{"formula": "CsTiBr3", "sg": "No. 194", "case": "biaxially strained by +2% in the (0001) plane", "experiment": "unstrained CsTiBr3 (P63/mmc): volume 32.27 Å³/atom (diffraction)", "xc": "DFT-PBEsol", "atomic volume [A^3/atom]": 31}
{"formula": "SnSTe", "case": "nanosheet, cell parameters taken from WSTe", "xc": "DFT-PBE", "remark": "doubtful", "E_vac − EF [eV]": 4.8}
{"formula": "lithium antimonide", "sg": "No. 123", "xc": "DFT-PBEsol", "lowest Γ-point phonon frequency excluding acoustic modes (imaginary reported as negative) [1/cm]": 210.9}
{"formula": "L10 NiFe", "sg": "No. 123", "case": "(100) biaxial strain, ε∥ = +3%, ε⊥ = 0", "experiment": "unstrained Fe0.5Ni0.5 (alloy, Fm-3m): saturation moment per atom 1.65 μB (magnetisation)", "xc": "DFT-PBEsol", "net magnetic moment μ [μB per atom]": 1.6}
{"formula": "VNbO4", "sg": "Cmmm", "xc": "DFT-PBE", "ΔEf [eV/atom]": -2.5}
{"formula": "LiCuCl2", "sg": "No. 166", "case": "under 6 GPa", "xc": "MACE-MPA-0 (machine-learned potential)", "atomic volume [A^3/atom]": 15}
{"formula": "LiScS2", "sg": "No. 156", "case": "cell parameters taken from LiGaS2", "xc": "PBE0", "calculated VBM–CBM gap [eV]": 3.3}
{"formula": "2H-zinc sulfide", "case": "uniaxial strain ε = -3% along [1-100]", "xc": "PET-OMAD-S (machine-learned potential)", "E_strain [meV/atom]": 5.171, "axial stress under uniaxial loading (tensile positive) [GPa]": -2.786}